Ag6CaGe2 (P-3m1) by r²SCAN+rVV10 → net magnetic moment μ 0.00 μ_B/atom
SnMg3SrN4 (Cm) by r²SCANh (remark: without LO-TO splitting) → ω_max(Γ) 729 cm⁻¹
Sn3AuCa3 (C2/m) by DFT-r2SCAN → G 30 GPa, Young's modulus E 76 GPa
SnO5S (Pnma) by DFT-HSE06 → net magnetic moment μ 0.00 μ_B/atom
In6HgTe4 (P-1), (11-2) surface plane by r²SCAN+rVV10 → surface energy per unit area 0.37 J m-2
magnesium bismuthate (Bi2MgO6) (P42/mnm) by DFT-HSE06 → calculated minimum vertical gap between the valence and conduction bands 1.04 eV [expt.: band gap 1.8 eV (approximate, n-type conducting)]
ottemannite ditin trisulfide by HSE06+D3 → calculated energy band gap 1.05 eV [expt.: band gap 1.1 eV (single crystal, XPS and inverse photoemission)]
Sc2Te3 (R-3m) by DFT-HSE06 → calculated energy band gap 1.21 eV
GaTa4C2 (Cmcm) by DFT-r2SCAN → ΔHf -0.57 eV/atom
CdZnGe2P4 (I-4), temperature: 600, bands: hse06, doping: 19 by r²SCAN's bands fitted to HSE06's (with spin-orbit coupling) → band gap Eg used in the calculation (HSE06 including spin–orbit interaction, overlap counted as negative) 1.85 eV
Al2CaGe2 (P-3m1), (10-11) surface plane by r²SCAN+rVV10 → work function φ 3.61 eV
Ga8CoSc2 (P4/mmm) by r²SCAN, from the Fermi surface → ⟨ħω_p⟩ 4.92 eV
LaYO2(O2) (Cm) by derived from first-order quasi-harmonic phonons in HSE06 (with r²SCAN's k-mesh correction) → absolute deviation from 5 × 10⁻⁶/K of the average CLTE between 300 and 1000 K, calculated with HSE06 5.83 ×10⁻⁶ K⁻¹
thallium gallium selenide (TlGaSe2) (I4/mcm) by r²SCAN+rVV10 → ΔHf -0.67 eV/atom
CuBaSiTe3 (Pc) by r²SCANh → net magnetic moment μ 0.00 μ_B/atom
Bi6PbO12 (R-3) by r²SCAN+rVV10 (remark: the magnetic order is undecided) → largest atomic magnetic moment 0.15 Bohr magnetons, magnetization 0.08 T, magnitude of the spin polarization at the Fermi level 57 %, E(lowest non-FM order) − E(FM) 2 meV per magnetic atom
InZn2PN4 (I-4) by DFT-HSE06 → calculated minimum vertical gap between the valence and conduction bands 3.27 eV
Sc4SrO6 (Cmcm) by DFT-r2SCAN → density 4.55 g/cm3, energy relative to competing phases 78 meV atom⁻¹, atomization energy per atom 6.61 eV/atom, density of states at the Fermi level 0.33 per eV per atom
AuGe (P63/mmc) by DFT-r2SCAN → ΔHf 0.12 eV/atom
VTi4N4 (I4/m) by DFT-r2SCAN → G 155 GPa, Young's modulus E 378 GPa
orthorhombic SiP2 (Pbam) by HSE06 with spin-orbit coupling → n-side electron DOS mass 1.35 m0, calculated smallest vertical gap relative to the band gap Eg 0.00 eV
Ta4C2N (R-3m), (10-14) surface plane by DFT-r2SCAN → surface energy per unit area 2.66 J m-2
Cd3Sr4Si5 (P63/mmc) by DFT-r2SCAN → density 4.45 g/cm3, energy relative to competing phases 31 meV atom⁻¹, atomization energy per atom 3.22 eV/atom, density of states at the Fermi level 0.39 per eV per atom
Sc3AlO6 (R-3) by r²SCAN, harmonic → lowest Γ-point optical phonon frequency (r2SCAN, negative if imaginary) 175 cm⁻¹, highest optical phonon frequency at the Gamma point calculated with r2SCAN without LO/TO splitting 709 cm⁻¹, DFT (r2SCAN) frequency of the lowest-lying period-doubling lattice mode (imaginary taken as negative) 120 cm⁻¹, r2SCAN most negative phonon frequency (0 if no imaginary modes) 0 cm⁻¹, maximum phonon frequency (r2SCAN) 762 cm⁻¹, average phonon frequency ⟨ω⟩ calculated with r2SCAN 407 cm⁻¹
CdAg2SiTe3S (Cm) by DD-RSH-CAM with spin-orbit coupling → calculated energy band gap 1.31 eV
ordered Mg0.8Zn0.2Se (R3m) by DFT-HSE06 → calculated minimum vertical gap between the valence and conduction bands 2.97 eV, density 3.60 g/cm3, energy relative to competing phases 12 meV atom⁻¹
ordered Mg0.8Cd0.2S (I-4m2) by DFT-HSE06 → calculated energy band gap 3.73 eV
CuCdAuSiTe4 (I-4) by r²SCAN+rVV10 → ΔHf -0.16 eV/atom
AgPtO2 (P2/m), (10-2) surface by DFT-r2SCAN → surface energy per unit area 1.08 J m-2
La2MgSb4 (P-4m2), no spin by vdW-DF-cx → ΔHf -0.85 eV/atom
Sc2Y (R-3m) by DFT-r2SCAN → bulk modulus B 48 GPa
LiSiS2 (P2/m) by AMSET without the carriers' screening of phonons (r²SCAN's bands fitted to HSE06's, with spin-orbit coupling) → electron mobility at 600 K (AMSET) 14 cm²/Vs, AMSET-calculated power factor (PF) at 600 K, maximised over electron concentration 6.4 μW/(cm K²), Seebeck coefficient calculated with AMSET at 600 K and an electron concentration of 10¹⁹ cm⁻³ -376 μV/K, maximum n-type thermoelectric figure of merit at 600 K for an assumed κL 0.30, μe (AMSET, 600 K, second-best axis) 4 cm²/Vs, electron POP scattering rate at 600 K (undoped crystal) 258.4 per ps